Calculated properties

[PET-OMat-S (machine-learned potential)] MnFe2PdB2 (space group Cmm2), +1% biaxial strain parallel to (100): cell volume per atom = 10 Å3/atom
[r²SCAN] RuCoIr2Si8 (space group P2/m), under uniaxial strain of +3% in the [010] direction: cell volume per atom = 15 Å3/atom
[LDA] YFe6Ga6 (space group Immm): cell volume per atom = 13 Å3/atom
[MACE-MPA-0 (machine-learned potential)] Mg2TiSiO6 (space group R3): cell volume per atom = 10 Å3/atom
[GGA-PBEsol] Pt3Ni3GeSi2 (space group I-4m2): cell volume per atom = 14 Å3/atom
[GGA-PBE] Ti3NbSi2Pb2 (space group Pmmm), at p = 16 GPa: cell volume per atom = 17 Å3/atom
[GGA-PBEsol] ordered Mg0.25Zn0.75O (space group I-42m), -1.2% biaxial strain parallel to (001): cell volume per atom = 12 Å3/atom
[SevenNet-l3i5 (machine-learned potential)] ordered ZnSe0.5Te0.5 (space group P3m1), under uniaxial strain of +1% in the [0001] direction: cell volume per atom = 27 Å3/atom
[AM05] HgV2P4O14 (space group P-1), -3% biaxial strain parallel to (010) (remark: doubtful): cell volume per atom = 12 Å3/atom; vs measured: unstrained HgV2P4O14 (P-1): volume = 12.29 Å³/atom (diffraction)
[GGA-PBEsol] ordered HgSe0.8Te0.2 (space group I-4m2), under uniaxial strain of -2% in the [001] direction: cell volume per atom = 30 Å3/atom
[SevenNet-l3i5 (machine-learned potential)] In2PF (space group P4/nmm): cell volume per atom = 22 Å3/atom
[GGA-PBE] Pb2SnTiO6 (space group P4mm): cell volume per atom = 14 Å3/atom
[GGA-PBE] Ga6N5P (space group Cm): cell volume per atom = 13 Å3/atom
[GFN1-xTB (tight binding)] SnGeSi (space group P-3m1): cell volume per atom = 26 Å3/atom
[GGA-PBE] ordered Si2.5Ge0.5P4 (space group Pm), -3% biaxial strain parallel to (010): cell volume per atom = 20 Å3/atom
[MEAM (force field)] Fe2Co2Ni (space group R3m), -1.5% uniaxial strain along [11-20]: cell volume per atom = 11 Å3/atom
[PET-OMat-S (machine-learned potential)] HgTe (space group P3221): cell volume per atom = 34 Å3/atom; vs measured: HgTe (F-43m): volume = 33.70 Å³/atom (diffraction)
[PET-MAD-S 1.6 (machine-learned potential)] cubic CdF2, at p = 1.5 GPa: cell volume per atom = 13 Å3/atom; vs measured: CdF2 (Fm-3m) at ambient pressure: volume = 13.03 Å³/atom (diffraction)
[LDA] Cd6Se5Te (space group R3), under uniaxial strain of +2% in the [0001] direction: cell volume per atom = 28 Å3/atom
[GGA-PBEsol] CSi7 (space group Amm2), +2.4% biaxial strain parallel to (100): cell volume per atom = 18 Å3/atom
[PET-MAD-S 1.6 (machine-learned potential)] ScVSiGe (space group Pmc21): cell volume per atom = 16 Å3/atom
[GGA-PBEsol] ordered InAs0.4Sb0.6 (space group R3m), at p = 0.5 GPa: cell volume per atom = 32 Å3/atom
[r²SCAN] TaW2Mo3C6 (space group P3m1), +0.75% biaxial strain parallel to (0001): cell volume per atom = 11 Å3/atom
[GGA-PBE] TiV4Zn3 (space group Ibam): cell volume per atom = 14 Å3/atom